When K4ZnAs2 (potassium zinc arsenide) (space group R-3m, #166) (ε_biax = +2% in the (0001) plane, all other strains zero) is calculated with HSE06@PBE, the calculated energy gap is 1.29 eV.
When hcp zinc metal (space group P63/mmc, #194) (+1.2% [11-20] uniaxial strain) is calculated with DFT-r2SCAN, the calculated energy gap is 0.00 eV. When unstrained Zn (P63/mmc) is measured, the band gap is 0 eV (a metal, no gap).
We ran DFT-r2SCAN on half-Heusler ScNiSb (space group F-43m) (at 10 GPa) and found that its calculated energy gap is 0.41 eV. Experimentally, ScNiSb (F-43m) at ambient pressure has a band gap of 0.38 eV (Arrhenius fit of resistivity).
When beta-LiAl (space group Fd-3m) is calculated with BLYP, the calculated energy gap is 0.00 eV. Measurements on it find a band gap of 0 eV (NaTl type, metallic, no gap).
When zinc-blende InP (space group F-43m) is calculated with GLLB-SC, the calculated energy gap is 1.46 eV. In the lab, InP (F-43m) shows a band gap of 1.35 eV (cubic (-43m)).
We ran WC on wurtzite GeC (space group P63mc) and found that its calculated energy gap is 2.26 eV.
When TaSb2 (tantalum diantimonide) (space group I4/mcm, #140) is calculated with DFT-PBEsol, the calculated energy gap is 0.00 eV. Experimentally, TaSb2 (C2/m) has a band gap of 0 eV (a metal, no gap).
When B2 TiOs (space group Pm-3m, #221) is calculated with revTPSS, the calculated energy gap is 0.00 eV. When it is measured, the band gap is 0 eV (B2, a metal, no gap).
When body-centered tetragonal indium metal (P = 4 GPa) is calculated with DFT (LDA), the calculated energy gap is 0.00 eV. In experiments on In (I4/mmm) at ambient pressure, the band gap is 0 eV (a metal, no gap).
When hexagonal dilithium peroxide (space group P63/mmc, #194) is calculated with PBE0@PBE, the calculated energy gap is 5.21 eV. In experiments on it, the optical gap is 3.0 eV (powder, 295 K, UV/Vis diffuse reflectance).
When TaTiC2 (tantalum titanium carbide) (space group P4/mmm, #123) is calculated with DFT-r2SCAN, the calculated energy gap is 0.00 eV.
We ran DFT-PBEsol on rhombohedral gallium trifluoride and found that its calculated energy gap is 4.99 eV. In the lab, it shows a band gap of 9.8 eV.